DFT results

1. B1 magnesium monoxide: HSE03 calculated band gap 6.16 eV; vs observed: band gap 8.0 eV (NaCl type)
2. NbN (space group Fm-3m), at 9 GPa: revPBE volume 10.8 Å³/atom; vs observed: NbN (Fm-3m) at ambient pressure: volume 10.57 Å³/atom (diffraction)
3. ZrN (space group P63/mmc), +1% uniaxial strain along [0001]: LDA+SOC density of states within about 0.2 eV of the Fermi level 0.406 states/eV per atom, mean Fermi velocity 4.477 10⁵ m/s
4. Ti2BiKO6 (space group Fm-3m), under 8 GPa: HSE06+D3(BJ)-ATM calculated smallest direct gap 3.438 eV; vs observed: K0.5Bi0.5TiO3 (alloy, P4mm) at ambient pressure: optical gap 3.01 eV (ceramic, direct, (αhν)^2 plot, UV-visible Tauc plot)
5. zinc-blende CdTe (space group F-43m): MS2 (remark: doubtful: it includes the strain energy of another functional's geometry) formation energy -0.40 eV/atom; vs observed: formation enthalpy -22.1 kcal/mol (zincblende)
6. MgIrP2 (space group R3m): PBE formation energy -0.19 eV/atom
7. MnTa4P (space group P4/mcc): PBE net magnetic moment 0.00 μB/atom
8. ZnMg6O7 (space group C2/m), under biaxial strain of +0.5% in the (100) plane: SevenNet-l3i5 (machine-learned potential) volume 9.8 Å³/atom
9. BaSrTiPbO6 (space group F-43m): MACE-MPA-0 (machine-learned potential) volume 14.3 Å³/atom
10. AlCo2Mo (space group Fm-3m), uniaxial strain ε = -3% along [001]: EAM (force field) volume 13.6 Å³/atom
11. Nb2Hf3Se8Te2 (space group P3m1): r2SCAN+rVV10 (remark: doubtful: it includes the strain energy of another functional's geometry) formation energy -1.14 eV/atom
12. Mg3Cd5O8 (space group Pm): HSE06@PBE calculated band gap 1.93 eV
13. Cs2TeSe2 (space group Cmc21), uniaxial strain ε = +0.8% along [010]: r2SCAN0 calculated band gap 2.38 eV
14. Os3LuB2 (space group P6/mmm), under biaxial strain of +0.8% in the (10-10) plane: PBEsol volume 13.1 Å³/atom; vs observed: unstrained Os3LuB2 (P6/mmm): volume 13.16 Å³/atom (diffraction)
15. InAlSb2 (space group P-4m2): GW (G0W0 from LDA) calculated band gap 0.97 eV
16. PbCdZnO3 (space group P4mm), cell parameters taken from ZnCdSnO3: LDA density of states within about 0.4 eV of the Fermi level 0.086 states/eV per atom